Computed values

We ran BLYP on the point defect Mg_Mn in Mn1 Rb1 Sb1 (P4/nmm, #129) (at a (001) biaxial strain of -1.5% (ordered structure's axes), site fraction 1/8) and found that its total spin moment per cell is 5 μB and its maximum spin magnetic moment on a single atom is 3.881 μB. We ran LDA on the neutral point defect Te_Bi (site 3 of 4) in Bi4 Se3 Te3 (Cm, #8) (vs. pure elements, 30 atoms/cell) (remark: doubtful: it includes the strain energy of another functional's geometry) and found that its E_f is 1.21 eV. We ran HSE06 on a thin (001)-oriented layer of silver chloride (about 11 Å thick, with sodium in place of the outermost silver) and found that its E_vac − E_CBM is 2.38 eV. When the point defect Nb_Hf in Hf1 Ni2 Si2 (I4/mmm, #139) (site fraction 1/5) is calculated with r2SCAN+rVV10, the density of electronic states g(E) within roughly 0.4 eV on either side of the Fermi level is 0.502 states/eV per atom. We ran PBE0@PBE on the (110) surface of zinc-blende ZnS (F-43m) (5.7 Å film) and found that its calculated band gap E_g is 4.15 eV. When bulk ZnS (F-43m) is measured, the band gap is 3.7 eV (295 K, optical transmission). We ran PBEsol on trinickel tetrasulfide (Fd-3m, #227) and found that its density of electronic states g(E) within roughly 0.4 eV on either side of the Fermi level is 0.578 states/eV per atom. When Fe2 Ni1 Ru1 (P4/mmm, #123) is calculated with PBEsol, the ΔE_f is 0.16 eV per atom. When the point defect Cl_C in C2 Hf1 Ta1 (R-3m, #166) (site fraction 1/14) is calculated with PBEsol (remark: doubtful: it includes the strain energy of another functional's geometry), the substitution energy E_sub is 1.99 eV. We ran MACE-MPA-0+D3(BJ) (machine-learned potential) on a free-standing 2D crystal of S1 Se5 Sn2 Zr1 and found that its mixing energy relative to isostructural ZrSn2S6 and ZrSn2Se6 sheets is -7.680 meV per atom. We ran optB88-vdW on the point defect Sn_Si (next to 4 Al, 1 Si and 5 W) in Al1 Si3 W2 (P4mm, #99) (site fraction 1/12) and found that its density of electronic states g(E) within roughly 0.4 eV on either side of the Fermi level is 0.342 states/eV per atom. When the (11-20) surface of LiFeSSe (P3m1) (5.3 Å film) is calculated with LDA (remark: doubtful), the work function Φ is 5.03 eV. We ran PBE0@PBE on a Mg1 Se2 Zn1(10-10) slab (P63mc, #186) (3.6 Å thick) and found that its calculated band gap E_g is 4.21 eV. When N substituting for O in wurtzite ZnO (P63mc) (5.56% N) is calculated with LDA, the maximum spin magnetic moment on a single atom is 0.357 μB. When the (001) surface of AgReO4 (I41/a) (5.8 Å film) is calculated with BLYP (remark: doubtful: it includes the strain energy of another functional's geometry), the specific surface energy is 0.05 J/m2. We ran LDA on a C2 Hf1 Nb1(110) slab (P4/mmm, #123) (6.9 Å thick) and found that its density of electronic states g(E) within roughly 0.2 eV on either side of the Fermi level is 0.274 states/eV per atom. We ran r2SCAN+D3(BJ) on a substitutional vanadium impurity at the Sn site in S2 Se2 Sn1 Zr1 (P3m1, #156) (site fraction 1/4) and found that its total spin moment per cell is 1 μB and its maximum spin magnetic moment on a single atom is 1.085 μB.